DFT results

alpha-Si₃N₄, +1% biaxial strain in the (0001) plane | HSE06@PBE | calculated smallest direct gap 5.956 eV [expt.: unstrained Si3N4 (P31c): optical gap 5.6 eV (powder, diffuse reflectance edge)]
cubic BaTiO₃, +2% biaxial strain in the (111) plane | LDA | hole mass (harmonic mean over directions) 1.171 m_e
Ti₅Nb (space group Pmmm), +1.2% biaxial strain in the (010) plane | optB88-vdW (remark: doubtful) | energy relative to the unstrained cell 1.124 meV/atom
InCu3O2 (space group R-3m) | PET-OMAD-S (machine-learned potential) | volume 15.3 Å³/atom
MnFePt6 (space group P4/mmm) | SevenNet-l3i5 (machine-learned potential) | volume 14.9 Å³/atom
alpha-SnSe (space group Pnma) | rVV10 | volume 28.8 Å³/atom [expt.: SnSe (Fm-3m): volume 27.27 Å³/atom (diffraction)]
CoPt₂NiSi₄ (space group Pm) | MACE-MPA-0 (machine-learned potential) | lowest optical phonon at the zone centre (negative if imaginary) 67.81 cm⁻¹
MoS₂, 2D sheet, +1.5% uniaxial strain along a shortest lattice vector | HSE06 | ionization potential 6.32 eV